According to r²SCAN, hexagonal FeAl2Si [P63/mmc] has a bulk modulus B of 161 GPa.
Experiment gives TaSi2 (P6222) a bulk modulus of 192.5 GPa (295 K, resonant ultrasound spectroscopy). At the r2SCAN+rVV10 level, C40 TaSi2 [P6222] shows a bulk modulus B of 199 GPa.
According to r²SCAN, RbTa8C4Se8 [R3m] has a bulk modulus B of 45 GPa.
According to r²SCAN, Ta4O5 [Cmmm] has a bulk modulus B of 249 GPa.
At the r2SCAN+U level, triclinic Ag2MoO5 [P-1] shows a bulk modulus B of 72 GPa.
According to r2SCAN+rVV10, rhombohedral Ca5Cd3O8 [R-3m] has a bulk modulus B of 132 GPa.
At the r²SCAN level, triclinic Co2V2O7 [P-1] shows a bulk modulus B of 116 GPa.
At the r2SCAN+U level, trigonal LiBaCuF6 [P312] shows a bulk modulus B of 56 GPa.